{"formula": "HfZrO₄", "sg": "Pban, orthorhombic", "case": "Bi replacing Zr, 1 in 4", "xc": "DFT (PBE)", "energy of substitution [eV]": 8.01}
{"formula": "HfZrTiN₃", "sg": "Imm2, orthorhombic", "xc": "DFT (PBEsol)", "unit-cell edge length a [angstrom]": 3.137, "unit cell dimension b [angstrom]": 4.437, "cell parameter along the c axis [angstrom]": 9.399}
{"formula": "InAl₅N₆", "sg": "P3m1, trigonal", "case": "Mg replacing In, 1 in 4", "xc": "DFT (PBEsol)", "calculated widest gap in the density of states around E_F [eV]": 1.877, "calculated gap between the highest occupied and lowest unoccupied levels [eV]": 0.000}
{"formula": "AgReO4", "sg": "I41/a", "xc": "PW91", "calculated lowest direct band-gap energy E_dir [eV]": 2.516}
{"formula": "GeSb₂Te₄", "sg": "R3̄m, rhombohedral", "case": "neutral Sb vacancy, 28-atom cell", "xc": "SCAN", "DOS within ~0.4 eV of E_F [states/eV per atom]": 0.470}
{"formula": "lithium niobite (LiNbO₂)", "case": "neutral O vacancy, 32-atom cell", "xc": "DFT (r2SCAN)", "avg. 1NN radial relaxation around the defect (+ outward, − inward) [angstrom]": 0.036, "maximum displacement of a host atom from its unrelaxed position [angstrom]": 0.080}
{"formula": "TaWO₄", "sg": "Cmmm, orthorhombic", "case": "neutral O vacancy (next to 1 Ta and 2 W), 24-atom cell, from the pure elements", "xc": "LAK", "remark": "doubtful: it includes the strain energy of another functional's geometry", "formation energy E_f [eV]": 4.12}
{"formula": "Ga₂AlP₃", "sg": "I4̄m2, tetragonal", "case": "(100) face, 7.7 Å film", "xc": "DFT (r2SCAN)", "electron affinity χ [eV]": 4.22}
{"formula": "In3Ga2Al3P8", "sg": "Cm", "xc": "vdW-DF", "atomic volume [A^3/atom]": 23.9}
{"formula": "ThS₃", "sg": "P2₁/m, monoclinic", "xc": "mBJ", "remark": "doubtful", "hole eff. mass (directional harmonic avg.) [m_0]": 1.804}
{"formula": "Fe5PtNi4", "sg": "P4/mmm", "case": "(110) surface, 5.4 Å film", "xc": "PET-OMat-S (machine-learned potential)", "specific surface energy [J/m²]": 2.34}
{"formula": "Ga₄B₂Sb₅P", "sg": "P1, triclinic", "xc": "DFT (r2SCAN)", "remark": "doubtful: the gap is so narrow that the bands may be inverted", "electron effective mass m* [m_0]": 0.30}
{"formula": "Pb2TiSnO6", "sg": "Amm2", "case": "(010) surface, 4.0 Å film", "xc": "DFT (LDA)", "electron affinity χ [eV]": 4.20}
{"formula": "Li₄Zn₄AsP₃", "sg": "P4̄3m, cubic", "xc": "DFT (r2SCAN)", "incompressibility [GPa]": 68}
{"formula": "Zn3InAlO6", "sg": "R3m", "case": "Cl substituting for O (site 3 of 6), 4.17% Cl", "xc": "DFT (PBEsol)", "unit-cell edge length a [angstrom]": 3.262, "cell parameter along the c axis [angstrom]": 42.38, "avg. dopant–NN distance (4 neighbors) [angstrom]": 2.345, "relative change in mean atomic volume [%]": 3.005}
{"formula": "nevskite (BiSe)", "sg": "P-3m1", "case": "neutral Se vacancy (site 3 of 3), 36-atom cell", "xc": "PBE+D3(BJ)", "calculated gap between the highest occupied and lowest unoccupied levels [eV]": 0.000}
{"formula": "CuAu-ordered InGaP₂", "xc": "SCAN", "atomic volume [A^3/atom]": 22.7}
{"formula": "TiSi₂", "case": "(100)-oriented film, about 7 Å thick, with Ta for the outermost Ti", "xc": "DFT (LDA)", "work function Φ [eV]": 4.40}
{"formula": "YAgMg", "sg": "P31m, trigonal", "case": "neutral antisite Mg on the Ag sublattice, 27-atom cell, from the pure elements", "xc": "DFT (PBEsol)", "formation energy E_f [eV]": 0.31}
{"formula": "Hf2CN", "sg": "C2/m", "case": "O substituting for N (site 1 of 2), 25% O", "xc": "DFT (PBE)", "remark": "doubtful: the average over energy may be far from the value at the Fermi level itself, and can even change the other way", "DOS within ~0.4 eV of E_F [states/eV per atom]": 0.260}
{"formula": "InF₃", "sg": "R3̄c, rhombohedral", "xc": "DFT (PBE)", "unit-cell edge length a [angstrom]": 5.540, "cell parameter along the c axis [angstrom]": 14.63, "experimental value": "a = 5.419, c = 14.43 Å (VF3 type)"}
{"formula": "NiPb₃P₄", "sg": "I4̄2m, tetragonal", "case": "(100) face, 11.9 Å film", "xc": "DFT (r2SCAN)", "work function Φ [eV]": 4.33}
{"formula": "LiOH", "sg": "P4/nmm, tetragonal", "case": "freestanding sheet, 1 layer", "xc": "DFT (PBE)", "VBM depth below vacuum [eV]": 5.08}
{"formula": "ScAlN₂", "sg": "P4/mmm, tetragonal", "case": "(110) face, 15.0 Å film", "xc": "DFT (PBEsol)", "VBM depth below vacuum [eV]": 3.67}
{"formula": "PdNi₂", "sg": "Immm, orthorhombic", "xc": "BLYP", "calculated band-gap energy [eV]": 0.00}
{"formula": "B1 LuSe", "case": "(110) face, 7.8 Å film", "xc": "DFT (PBE)", "remark": "doubtful: it includes the strain energy of another functional's geometry", "specific surface energy [J/m²]": 0.72}
{"formula": "InGaMgO₄", "sg": "R3m, rhombohedral", "case": "(112̄0) face, 6.7 Å film", "xc": "DFT (PBEsol)", "mean nearest-neighbor separation [angstrom]": 1.949, "slab thickness between the outermost nuclei [angstrom]": 5.277, "minimum atomic pair distance r_min [angstrom]": 1.850}
{"formula": "Ge3Si", "sg": "P-4m2", "case": "(100) surface, 13.9 Å film, hydrogen-capped", "xc": "DFT (r2SCAN)", "VBM depth below vacuum [eV]": 4.51}
{"formula": "AlGa₃N₄", "sg": "P4̄3m, cubic", "xc": "DFT (r2SCAN)", "shear sound speed (polycrystalline) [km/s]": 4.613, "Debye temperature from elastic constants [K]": 682.6}
{"formula": "hexagonal LiI", "case": "(101̄0) face, 11.9 Å film", "xc": "TPSS", "calculated band-gap energy [eV]": 4.71, "experimental value": "LiI (P63mc): optical gap 6.12 eV (film, exciton spectrum)"}
{"formula": "MnTiSe3", "sg": "R3m", "case": "sheet, 2 layers", "xc": "DFT (LDA)", "remark": "not the ground state", "magnetization M [μ_B/atom]": 0.93}
{"formula": "Ga2CO", "sg": "P3m1", "case": "(11-20) surface, 6.6 Å film", "xc": "DFT (PBEsol)", "remark": "doubtful", "DOS within ~0.2 eV of E_F [states/eV per atom]": 0.067}